Calculated properties

DFT-r2SCAN gives Ag24TeS7F8 [No. 146] a net magnetic moment of 0.00 μB/atom.
r2SCAN+rVV10 predicts that Zr3Al2 [No. 136] (remark: the magnetic order is undecided) has a net magnetic moment of 0.05 μB/atom.
DFT-r2SCAN gives PmMn2O6 [No. 162] (remark: 4f moments left out) a net magnetic moment of 0.56 μB/atom.
HSEsol gives Li7FeTa8O24 [P1] (remark: the magnetic order is undecided) a net magnetic moment of 0.00 μB/atom.
DFT-r2SCAN predicts that tetragonal WSi2 has a net magnetic moment of 0.00 μB/atom.
r2SCAN+rVV10 predicts that Na2CdF4 [No. 55] has a net magnetic moment of 0.00 μB/atom.
DFT (LDA) gives cubic TiC a net magnetic moment of 0.00 μB/atom.
HSEsol predicts that Hg27NS26 [No. 216] has a net magnetic moment of 0.00 μB/atom.
r2SCANh predicts that Ga16Al16SbAs31 [No. 42] has a net magnetic moment of 0.00 μB/atom.
r2SCAN+U gives SrCu2O2 [I41/amd] a net magnetic moment of 0.00 μB/atom.
DFT-HSE06 gives AgZnInSe3 [No. 20] a net magnetic moment of 0.00 μB/atom.
DFT-r2SCAN gives Sc6GeS3 [C2/m] a net magnetic moment of 0.00 μB/atom.
DFT-r2SCAN gives Zn2OTe [No. 122] a net magnetic moment of 0.00 μB/atom.
DFT-r2SCAN predicts that Ru4Rh3 [P63/m] has a net magnetic moment of 0.00 μB/atom.
r2SCAN+rVV10 predicts that La4GaI5 [C2/m] has a net magnetic moment of 0.00 μB/atom.
r2SCAN+rVV10 gives Pr3AsBr3 [I4132] (remark: 4f moments left out) a net magnetic moment of 0.00 μB/atom.
DFT-PBEsol gives ScRhSb [Pnma] a net magnetic moment of 0.00 μB/atom.
r2SCAN+U gives Ca3Ni3(AsO4)4 [P21/c] a net magnetic moment of 0.00 μB/atom.
r2SCAN+rVV10 predicts that CePd2In6Sn [I4/mmm] (remark: the magnetic order is undecided) has a net magnetic moment of 0.00 μB/atom.
vdW-DF3-opt2 gives PmHO [No. 166] (remark: 4f moments left out) a net magnetic moment of 0.00 μB/atom.
r2SCANh gives Na2AuSb [No. 63] a net magnetic moment of 0.00 μB/atom.
DFT-r2SCAN gives KYP2O7 [No. 63] a net magnetic moment of 0.00 μB/atom.
DFT-r2SCAN predicts that Ba6Tb2Al4O15 [No. 13] (remark: 4f moments left out) has a net magnetic moment of 0.00 μB/atom.
DFT-r2SCAN gives GdPdCd [No. 189] (remark: the magnetic order is undecided) a net magnetic moment of 2.50 μB/atom. In experiments on it, the saturation moment per atom is 2.433 μB (4.2 K, magnetization at 5 T).
r2SCAN+rVV10 predicts that K2Li2SnTe4 [No. 42] has a net magnetic moment of 0.00 μB/atom.
DFT-r2SCAN predicts that K3GdF6 [No. 14] (remark: the magnetic order is undecided) has a net magnetic moment of 0.70 μB/atom.
r2SCAN+U gives Zn3CoFe8O16 [No. 115] a net magnetic moment of 0.00 μB/atom.
DFT-r2SCAN gives CrAlSi [No. 107] (remark: the magnetic order is undecided) a net magnetic moment of 0.00 μB/atom.
DFT-r2SCAN predicts that Ra3Ga2O6 [No. 139] has a net magnetic moment of 0.00 μB/atom.
DFT-r2SCAN gives Y4NiRh3 [No. 47] a net magnetic moment of 0.00 μB/atom.
DFT-r2SCAN gives GdNiGa4 [No. 63] a net magnetic moment of 0.00 μB/atom.
DFT-r2SCAN predicts that Ni2MnGe [No. 139] has a net magnetic moment of 1.22 μB/atom.